{"formula": "Cl1 O1 Yb1", "sg": "R-3m", "case": "-3% uniaxial strain along [11-20], other dimensions held", "xc": "MS1", "electron effective mass [electron masses]": 1.19}
{"formula": "C10H8I2N2Pt", "sg": "C2/c", "case": "at 0.5 GPa", "xc": "r2SCAN+D3(BJ)", "remark": "doubtful", "electron effective mass [electron masses]": 2.68}
{"formula": "Ca2 Ge1 Si1 Sr2", "sg": "Imma", "case": "-3% biaxial strain in the (001) plane", "xc": "GLLB-SC", "electron effective mass [electron masses]": 0.44}
{"formula": "Bi1 Li9 Sb2", "sg": "Immm", "case": "-1.5% biaxial strain in the (001) plane", "xc": "HSE06 hybrid DFT", "remark": "doubtful", "electron effective mass [electron masses]": 0.34}
{"formula": "6H-SiC", "case": "+2.25% shear strain between [1-100] and [11-20]", "xc": "optB88-vdW", "electron effective mass [electron masses]": 0.49, "lab value": "unstrained SiC (6H, P63mc): electron mass 0.69 m_e"}
{"formula": "Al1 Ga2 N4 Sc1", "sg": "Pm", "case": "+2.25% shear strain between [100] and [010]", "xc": "r2SCAN meta-GGA", "electron effective mass [electron masses]": 0.28}
{"formula": "Rh4 S3 Sb4 Se1", "sg": "R3", "case": "+1.5% biaxial strain in the (0001) plane", "xc": "HSE06 hybrid DFT", "electron effective mass [electron masses]": 1.80}
{"formula": "C6 F8 O4", "sg": "P-1", "case": "+3% uniaxial strain along [100], other dimensions held", "xc": "PBEsol+D3(BJ)", "remark": "doubtful", "electron effective mass [electron masses]": 6.51}
{"formula": "Be2 F8 Na2 Sr1", "sg": "R-3m", "xc": "r2SCAN meta-GGA", "electron effective mass [electron masses]": 0.57}
{"formula": "KSrHgSb", "sg": "P-43m", "xc": "DFT-LDA", "remark": "doubtful", "electron effective mass [electron masses]": 0.34}
{"formula": "Bi2 S3", "sg": "P31c", "case": "+1.6% biaxial strain in the (0001) plane", "xc": "r2SCAN meta-GGA", "electron effective mass [electron masses]": 0.27, "lab value": "Bi2 S3 (Pnma): electron mass 0.76 m_e (polycrystal, 3.4e+19 carriers per cm³, 295 K)"}
{"formula": "B2 C1 S1", "sg": "I-42d", "xc": "HSE06 hybrid DFT", "electron effective mass [electron masses]": 0.35}